DFT results

With PBEsol, we obtain for SrCaSn2O6 [P4/mmm] a calculated band gap Eg of 1.5 eV.
With PBE+D3(BJ), we obtain for trigonal Se [P3221] (+0.8% uniaxial strain along [11-20]) a lattice parameter a of 4.061 Å, a c-axis lattice parameter of 5.127 Å, a density of 5.344 g/cc, a mean NN distance of 2.443 Å, a d_min(Se–first shell) of 2.443 Å and a distance from selenium to the furthest atom in its first coordination sphere of 2.445 Å. In the lab, unstrained Se (gray hexagonal, P3121) shows a = 4.366, c = 4.954 Å. In the lab, unstrained Se (grey, P3121) shows a density of 4810 kg/m³.
Calculations on PdAgSn2Al2 [P-6m2] with PBEsol yield an electronic density of states near the Fermi level (within about 0.2 eV) of 0.339 states/eV per atom.
With r2SCAN, we obtain for GaAl7N8 [Cm] a calculated band gap Eg of 4.5 eV.
Calculations on tetragonal PbTiO3 [P4mm] with SevenNet-l3i5+D3(BJ) (machine-learned potential) yield a mean atomic volume of 13 Å3/atom. Measurements on it find a volume of 12.63 Å³/atom (diffraction).
With TPSS, we obtain for a freestanding sheet of GeSb2Se2Te2 (biaxial strain ε∥ = +0.75%) an electron effective mass of 0.13 m_e.
Calculations on B3PAsSb [P3m1] with mBJ yield a directionally averaged hole effective mass (harmonic mean) of 0.289 m_e.
Calculations on BaSrZr2O6 [Amm2] ([010]–[001] shear strain: +1.5%) with SevenNet-l3i5+D3(BJ) (machine-learned potential) yield an E_strained − E_unstrained of 0.409 meV per atom and a τ_shear of 1.076 GPa.
With PBEsol, we obtain for a freestanding sheet of Bi3SbTe6 (+2% uniaxial strain along the shortest lattice vector) an E_strained − E_unstrained of 1.983 meV per atom and a uniaxial stress as force per unit width (positive for tension) of 1.032 N/m.
Calculations on Be2MgZn2O5 [Cm] with PBEsol yield a d_min(Zn–first shell) of 1.938 Å and a distance from zinc to the furthest atom in its first coordination sphere of 1.967 Å.
Calculations on CuAlSi2N4 [I-4] with PBE yield a density of 4.199 g/cc, a mean NN distance of 1.815 Å, a lattice parameter a of 4.373 Å, a c-axis lattice parameter of 8.385 Å and an average distance from the Cu site to its 4 nearest neighbors of 2.058 Å.
With LDA, we obtain for AlGaSb2 [P-4m2] a calculated Eg (direct) of 0.524 eV.
Calculations on GeSi2 [Imm2] (pressurized to 0.5 GPa) with GW (G₀W₀@PBE) yield a calculated band gap Eg of 1.0 eV.
Calculations on Hf2Al3C4 [P63/mmc] ([0001]–[1-100] shear strain: +1.8%) with MACE-MPA-0 (machine-learned potential) yield an E_strained − E_unstrained of 1.589 meV per atom and a τ_shear of 2.382 GPa.
Calculations on CuGaAsCl [R3m] with PBE+D3(BJ) (remark: doubtful) yield an electronic density of states near the Fermi level (within about 0.2 eV) of 0.444 states/eV per atom.
Calculations on Ir4CoCu4Al7 [Cmm2] (-1.5% equibiaxial strain in (100)) with LDA yield a mean atomic volume of 13 Å3/atom.
Calculations on ZrTiN2 [P4/mmm] with PBEsol yield an electronic density of states near the Fermi level (within about 0.2 eV) of 0.403 states/eV per atom and an average Fermi velocity of 7.508 10⁵ m/s.
Calculations on rock-salt ScN [Fm-3m] (lattice fixed to that of HfN) with PET-OMat-S (machine-learned potential) (remark: without LO-TO splitting) yield a highest Γ-point phonon frequency of 267 cm-1. As measured, ScN (Fm-3m) has a highest zone-centre phonon of 340.7 cm⁻¹ (film, spectroscopic ellipsometry).
Calculations on Nb3Ir [Pm-3n] (-1.2% biaxial strain in the (001) plane) with PET-OMAD-S (machine-learned potential) yield an E_strained − E_unstrained of 6.032 meV per atom and an average of the two in-plane principal stresses (tension taken as positive) of -4.931 GPa.
Calculations on CaMgAsBr [Pmm2] with MS2 yield a mean atomic volume of 33 Å3/atom.
Calculations on GeSiS4 [I-4] (+1% equibiaxial strain in (001)) with SevenNet-l3i5 (machine-learned potential) yield an E_strained − E_unstrained of 0.269 meV per atom and an average of the two in-plane principal stresses (tension taken as positive) of 0.173 GPa.
Calculations on CeSnO4 [C2/c] with rSCAN (remark: doubtful: it includes the strain energy of another functional's geometry) yield a formation energy of -2.8 eV/atom.
With rev-vdW-DF2, we obtain for clinoenstatite-type MgGeO3 (pressurized to 1.5 GPa) a directionally averaged hole effective mass (harmonic mean) of 2.101 m_e.
With PBEsol, we obtain for LiPt6Cd [P4/mmm] a mean atomic volume of 15 Å3/atom.